First-principles data

According to HSE06, Cd3Zn2Se4Te (Cm) (P = 2 GPa) has a volume of 27 Å³ per atom. At the PBEsol level, In5GaAs3PSb2 (P1) (+1.2% biaxial strain in the (010) plane) shows a volume of 29 Å³ per atom. At the r2SCAN+D3(BJ) level, RbNa2SbO4 (I-42m) (under biaxial strain of +1% in the (001) plane) shows a volume of 17 Å³ per atom. According to LDA, TiSi2-type titanium digermanide has a volume of 15 Å³ per atom. In the lab, it shows a volume of 15.97 Å³/atom (diffraction). According to r2SCAN, In3Ga3Sb2P4 (Cm) (under biaxial strain of +0.8% in the (001) plane) has a volume of 26 Å³ per atom. At the HISS level, potassium hydrosulfide (P1) shows a volume of 22 Å³ per atom. At the r2SCAN level, HfTiN2S (I4mm) (under biaxial strain of -1% in the (001) plane) shows a volume of 18 Å³ per atom. At the PBEsol level, In4Sb3Bi (P-43m) (under biaxial strain of +1.5% in the (001) plane) shows a volume of 36 Å³ per atom.